SiGe (space group Cm), -0.8% biaxial strain in the (001) plane
functional: PBE
calculated minimum direct band gap: 0.624 eV

orthorhombic ScAgMnO$_4$ (space group Pmc2$_1$)
functional: PBE+U
ΔH$_f$: -2.20 eV per atom

MgZnO2 (space group P4/mmm), -1.6% uniaxial strain along [110]
functional: vdW-DF-cx
cell volume per atom: 9.7 Å³/atom

Cu (space group Fm-3m), +0.8% uniaxial strain along [111]
functional: revTPSS
cell volume per atom: 11.4 Å³/atom
expt.: unstrained Cu (Fm-3m): volume 11.79 Å³/atom (293 K, diffraction)

tetragonal ZrSiO$_4$ (space group P4/nbm), +4.5% shear deformation between [100] and [001]
functional: PBE
remark: doubtful
hole effective mass (harmonic mean over directions): 1.950 m_0

wurtzite GaN (space group P63mc), +2.4% biaxial strain in the (11-20) plane
functional: PBEsol
remark: without LO-TO splitting
ω$_{max}$(Γ): 640 1/cm
expt.: unstrained GaN (P63mc): highest zone-centre phonon 692 cm⁻¹ (300 K, inelastic x-ray scattering)

Ga3SbAs2 (space group P3m1)
functional: PBEsol
frequency of the lowest Γ-point optical mode (negative values denote imaginary frequencies): 41.52 1/cm

orthorhombic LiAlHf$_2$O$_6$ (space group Pmm2)
functional: HSE06
calculated minimum direct band gap: 4.232 eV

tetragonal TiZrCN (space group P4/mmm), uniaxial strain ε = +3% along [100]
functional: PBEsol
N(E) within ~0.2 eV of E$_F$: 0.327 states/eV per atom
avg. Fermi velocity v$_F$: 6.169 10⁵ m/s
energy relative to the unstrained structure: 12.03 meV per atom
applied uniaxial stress (σ > 0 for tension): 11.58 GPa

monoclinic W$_4$S$_3$Se$_4$Te (space group Cm), uniaxial strain ε = +0.8% along [010]
functional: r2SCAN+D3(BJ)
d$_{max}$ from Te to its first coordination shell: 2.701 Å
⟨ε$_⊥$⟩: -0.152 %

tetragonal Ba$_2$ZrHfO$_6$ (space group P4/mmm)
functional: SevenNet-l3i5+D3(BJ) (machine-learned potential)
cell volume per atom: 14.9 Å³/atom

Rb2SeBr6 (space group Fm-3m), on the lattice of K2SeBr6
functional: PBEsol
average nearest-neighbour interatomic distance: 2.808 Å
average Rb-site bond length (12 nearest neighbors): 3.661 Å

hexagonal ScCl$_3$ (space group P6$_3$/m)
functional: PBEsol
low-frequency dielectric constant: 6.4

rhombohedral Cd$_2$TiSnO$_6$ (space group R3), +2% (0001) biaxial strain, out-of-plane dimension fixed
functional: PBEsol
electron effective mass: 0.31 m_0

monoclinic TaNbCN (space group Pm), uniaxial strain ε = +1.5% along [100]
functional: r2SCAN
d$_{max}$ from N to its first coordination shell: 2.189 Å
⟨ε$_⊥$⟩: -0.534 %

AgZn2GaO4 (space group P2/m)
functional: MACE-MPA-0 (machine-learned potential)
frequency of the lowest Γ-point optical mode (negative values denote imaginary frequencies): -67.37 1/cm